Within DFT-PBEsol, a neutral H interstitial in GeSi4C2 in Cm (42-atom cell) is found to have a DOS within ~0.4 eV of E_F of 0.188 states/eV per atom.
Within DFT-PBEsol, a Cu atom occupying a Ni lattice site (Cu(Ni)) (site 2 of 7) in monoclinic Ni7PtGe5Si3 in Pm, monoclinic (1 in 14) is found to have a DOS within ~0.4 eV of E_F of 0.313 states/eV per atom.
tetragonal In4PAs2Sb in I-4, tetragonal was studied in DFT-r2SCAN, where its unit cell dimension a equals 6.170 Å and its lattice parameter c equals 12.32 Å.
A neutral N vacancy (site 2 of 3) in Al2B4N5As in R3 (48-atom cell) was studied in DFT-HSE06, where its computed largest gap near E_F equals 1.084 eV, its computed energy gap between occupied and unoccupied states equals 0.763 eV, its total magnetic moment per cell equals 1 μB and its largest local spin magnetic moment μ_spin equals 0.109 μB.
Within DFT-PBEsol, a (110)-oriented tetragonal FeZr3 surface in P4/mmm, tetragonal (6.8 Å film) is found to have a workfunction of 3.90 eV.
Within r²SCAN+rVV10, monoclinic Sn2TiZrTe8 in Cm, monoclinic is found to have a heat of formation of -0.55 eV per atom.
Within DFT (LDA), a neutral Cu vacancy defect (Vac(Cu)) in hexagonal CuKS in P63/mmc, hexagonal (24-atom cell) (remark: doubtful) is found to have a total magnetic moment per cell of 0.221 μB and a largest local spin magnetic moment μ_spin of 0.035 μB.
The (11-20) surface of Ce2N2Se in P-3m1 (7.8 Å film) was studied in DFT-r2SCAN, where its computed minimum direct band gap equals 1.280 eV.
Within DFT-r2SCAN, a (010)-oriented monoclinic ZnAgAu6Ba2 surface in C2/m, monoclinic (10.3 Å film) is found to have a DOS within ~0.2 eV of E_F of 0.402 states/eV per atom.
tetragonal Ag2Zr2Si3Ge in P-4m2, tetragonal was studied in PET-OMAD-S (machine-learned potential), where its ΔH_mix relative to ZrAgGe2 (P4/nmm) and ZrAgSi2 (P4/nmm) equals 7.581 meV/atom.
Within optPBE-vdW, a neutral Nb vacancy in Ta4Nb2C3 in P31m (27-atom cell) is found to have a DOS within ~0.4 eV of E_F of 0.447 states/eV per atom.
orthorhombic CdLiRbS2 in F222, orthorhombic was studied in DFT-PBEsol, where its V/N equals 23.5 Å^3/atom.
In the lab, PbO2 (P42/mnm) shows a volume of 13.88 Å³/atom (diffraction). tetragonal PbO2 in I4/m, tetragonal was studied in SevenNet-l3i5+D3(BJ) (machine-learned potential), where its V/N equals 17.9 Å^3/atom.
Within HSEsol, a neutral H interstitial (H(i)) in monoclinic NiHf2Si2 in C2/m, monoclinic (30-atom cell) (remark: doubtful: the average over energy may be far from the value at the Fermi level itself, and can even change the other way) is found to have a DOS within ~0.4 eV of E_F of 0.358 states/eV per atom.
A freestanding sheet of trigonal CoTeS in P3m1, trigonal (4 layers) was studied in DFT-r2SCAN, where its computed bandgap equals 0.00 eV.
A neutral Bi vacancy defect (Vac(Bi)) in rhombohedral Bi2AuPd3Sb6 in R-3, rhombohedral (48-atom cell, from the pure elements) was studied in DFT-PBEsol, where its formation enthalpy equals 1.35 eV.
A neutral Hf vacancy defect (Vac(Hf)) (site 3 of 3) in monoclinic Nb3TaHf3C7 in Cm, monoclinic (42-atom cell, from the pure elements) was studied in rVV10 (remark: doubtful: it includes the strain energy of another functional's geometry), where its formation enthalpy equals 5.86 eV.
Within DFT-HSE06, a (100)-oriented tetragonal AlIn2ScN4 surface in I-4, tetragonal (9.6 Å film) is found to have an electron affinity (EA) of 4.94 eV.
Within r²SCAN+rVV10, a (11-20)-oriented hexagonal ZnAuRh2Ba4 surface in P-6m2, hexagonal (4.5 Å film) is found to have a computed bandgap of 0.00 eV.
monoclinic Hg3Cd2S2Se3 in Cm, monoclinic was studied in DFT-PBEsol, where its V/N equals 27.3 Å^3/atom.
Within HISS, trigonal W2HfO8 in P-3m1, trigonal is found to have a computed bandgap of 6.08 eV.
Within DFT-r2SCAN, a neutral Hf-on-Ti antisite defect (Hf(Ti)) in tetragonal Ga2Ir2Fe2TiHf in P-4m2, tetragonal (32-atom cell) is found to have a DOS within ~0.4 eV of E_F of 0.220 states/eV per atom.
Within DFT-PBEsol, a (010)-oriented monoclinic CuAuSr2 surface in P21/m, monoclinic (8.9 Å film) is found to have a surface formation energy of 0.68 J m⁻².
A Co atom occupying a Zn lattice site (Co(Zn)) in orthorhombic ZnSiN2 in Pna21, orthorhombic (1 in 8) was studied in DFT-PBEsol, where its total magnetic moment per cell equals 3 μB and its largest local spin magnetic moment μ_spin equals 2.262 μB.